Simulation summary

compound, space group, experiment, method, incompressibility [GPa]
tetragonal NiRuSn2Ta2, "I-42d, no. 122", -, HSE12s, 180
tetragonal CdY5, "P4/mmm, no. 123", -, PET-MAD-S 1.6 (machine-learned potential), 41
triclinic AsB5P2Sb2, "P1, no. 1", -, hybrid DFT (HSE06), 140
orthorhombic N2TiV4Zr, "Imma, no. 74", -, PET-OMat-S (machine-learned potential), 192
Fe4Pt2Pd5Ni5, Cm, -, DFT (PBEsol), 217
Pb2SSe, Cmmm, -, PET-OMat-S (machine-learned potential), 48
monoclinic Cu2SbTe3, "Cc, no. 9", -, DFT (PBEsol), 39
monoclinic CGeSi8, "Cm, no. 8", -, MACE-MPA-0 (machine-learned potential), 73
tetragonal NiPd2, "I4/mmm, no. 139", -, MACE-MPA-0 (machine-learned potential), 168
monoclinic CaO4Sb2, "C2/m, no. 12", -, DFT (PBEsol), 47
rhombohedral AgLa3Pd2, "R-3c, no. 167", -, DFT (PBEsol), 62
monoclinic PtS6Sn2, "C2/m, no. 12", -, SevenNet-l3i5+D3(BJ) (machine-learned potential), 40
AgZn2GaO4, I-42m, -, DFT (PBEsol), 134
Mn2FeGeN, I4/mcm, -, PET-OMat-S (machine-learned potential), 113
monoclinic antimony selenide, "C2/m, no. 12", "Sb2Se3 (Pnma): bulk modulus 30 GPa (powder, pressure-volume equation of state)", rev-vdW-DF2, 39
tetragonal Au3Ba2GeZn4, "P-4m2, no. 115", -, HSEsol, 66
Sc4HfZr3Ir4Co4, P-43m, -, PET-OMat-S (machine-learned potential), 149
orthorhombic Al3Pt3Ti2, "Pmmn, no. 59", -, DFT (r2SCAN), 167
trigonal Ba2F14Sr2Zn3, "P3, no. 143", -, SevenNet-0+D3(BJ) (machine-learned potential), 63
Sr2Ni2Sn2N, C2/m, -, SevenNet-l3i5 (machine-learned potential), 53
trigonal CaO6SnTe, "P312, no. 149", -, MACE-MPA-0+D3(BJ) (machine-learned potential), 104
trigonal Co5Pd, "P-3m1, no. 164", -, SevenNet-0 (machine-learned potential), 174
monoclinic Cd2Mg2Se3Te, "C2, no. 5", -, MACE-MPA-0 (machine-learned potential), 40
monoclinic AgCu2SSe3Ta, "Cm, no. 8", -, DFT (r2SCAN), 33
Ag4CuAl3, P2/m, -, DFT (PBEsol), 116
cubic AlCrFeHf, "F-43m, no. 216", -, MACE-MPA-0 (machine-learned potential), 137
monoclinic AsGa4In4N7, "Pm, no. 6", -, DFT (PBEsol), 131
cubic CoGaGe, "F-43m, no. 216", -, PET-OMat-S (machine-learned potential), 113
rhombohedral MgNiO3, "R-3, no. 148", -, MACE-MPA-0 (machine-learned potential), 155
monoclinic Pb4SSe3, "P21/m, no. 11", -, PET-OMAD-S (machine-learned potential), 49
monoclinic HfS2Se2Ti, "P2/m, no. 10", -, vdW-DF2, 31
cubic Ag3CrSe4, "P-43m, no. 215", -, DFT (PBEsol), 24